Simulation summary

LDA (VWN) predicts that Ge4SeTe3 (#6) (uniaxial strain ε = +0.8% along [100]) has a calculated bandgap energy of 0.2 eV.
HSE06 hybrid DFT predicts that FrKLiAuTe2 (#156) has a calculated bandgap energy of 0.2 eV.
DFT (PBEsol) predicts that Zr4MnPd3 (P4/mmm) has a calculated bandgap energy of 0.0 eV.
HSE06 hybrid DFT gives Fe5Al3 (#65) a calculated bandgap energy of 0.0 eV.
vdW-DF-C09 gives TlGaSTe (P3m1) (+2% biaxial strain in the (0001) plane) a calculated bandgap energy of 0.0 eV.
DFT (PBEsol) gives Hf3C2 (#164) a calculated bandgap energy of 0.0 eV.
SCAN gives Ge3Sb2Se3Te3 (#160) a calculated bandgap energy of 0.0 eV.
PBEsol+DMFT gives MnAl6 (Cmcm) (-0.75% uniaxial strain along [001]) a calculated bandgap energy of 0.0 eV. In the lab, unstrained MnAl6 (Cmcm) shows a band gap of 0 eV (metallic, no gap).
vdW-DF3-opt1 predicts that NbMo5 (#65) has a calculated bandgap energy of 0.0 eV.
v2-sregTM predicts that Ge2Si11C (Imm2) has a calculated bandgap energy of 0.0 eV.
r2SCAN meta-GGA predicts that Cd3Y4Fe2 (#10) (ferromagnetic (010) sheets with alternating magnetization) has a calculated bandgap energy of 0.0 eV.
HSE06+D3 predicts that C18H10Cl2O2S2 (#2) (at a pressure of 1 GPa) has a calculated bandgap energy of 2.0 eV. When C18H10Cl2O2S2 (P-1) at ambient pressure is measured, the optical gap is 2.08 eV (295 K, optical spectroscopy).
HSE06 hybrid DFT gives Sr2RuPt3Si4 (#115) a calculated bandgap energy of 0.0 eV.
GW (G0W0 from PBEsol) predicts that silver cyanide (#160) ((11-20)-plane biaxial strain: +0.5%) has a calculated bandgap energy of 5.6 eV.
DFT (PBEsol) gives HfNbCS (#187) a calculated bandgap energy of 0.0 eV.
PBEsol+DMFT gives Ni6GaAl5 (#65) a calculated bandgap energy of 0.0 eV.
DD-r2SCANH gives C7H10Se5 (#1) a calculated bandgap energy of 3.3 eV.
GFN1-xTB (tight binding) gives TiMoSi6C8 (#160) (at a pressure of 20 GPa) a calculated bandgap energy of 0.0 eV.
r2SCAN meta-GGA predicts that MgGeAs2 (P-4m2) has a calculated bandgap energy of 0.0 eV.
BLYP predicts that Ca2MgHg4Ga3 (P-4m2) has a calculated bandgap energy of 0.0 eV.
HSE03 predicts that UCo5Si3 (#123) has a calculated bandgap energy of 0.0 eV.
DFT (PBEsol) predicts that Pb2Hg2ZnTe5 (#119) has a calculated bandgap energy of 0.5 eV.
DFT (PBEsol) predicts that Ca2Ag2ZrSe4S (#8) (at the lattice parameters of Sr2Ag2ZrSe4S) has a calculated bandgap energy of 0.4 eV.
HSE06 hybrid DFT predicts that SmBi2O4Cl (#123) has a calculated bandgap energy of 0.0 eV.
r2SCAN+rVV10 gives IrCu4Ag4 (#139) a calculated bandgap energy of 0.0 eV.
HISS predicts that DyTlSe2 (#166) (remark: doubtful: the run may have ended in a false, metastable or unconverged electronic or spin state) has a calculated bandgap energy of 0.0 eV.
r2SCAN meta-GGA predicts that alpha-bismuth trioxide ((001)-plane biaxial strain: +1.5%) has a calculated bandgap energy of 2.7 eV. Experimentally, unstrained Bi2O3 (P21/c) has a band gap of 2.8 eV (approximate).
r2SCAN meta-GGA gives Y4Zn3In (#166) (+2% (11-20) biaxial strain, out-of-plane dimension fixed) a calculated bandgap energy of 0.0 eV.
HLE16 gives boron nitride (#187) (uniaxial strain ε = +2% along [1-100]) a calculated bandgap energy of 5.2 eV. When unstrained BN (P-6m2) is measured, the optical gap is 6.04 eV (deep-UV cryogenic micro-photoluminescence of the exciton).
HSE06 hybrid DFT predicts that Cd5SSeTe3 (#160) (ordered, space group R3m, 21% unlike pairs) has a calculated bandgap energy of 1.0 eV.
HSE06 hybrid DFT gives ZrTiSi4 (#2) a calculated bandgap energy of 0.0 eV.
HSE06 hybrid DFT predicts that Ta3NbSn2Se12 (#1) has a calculated bandgap energy of 1.1 eV.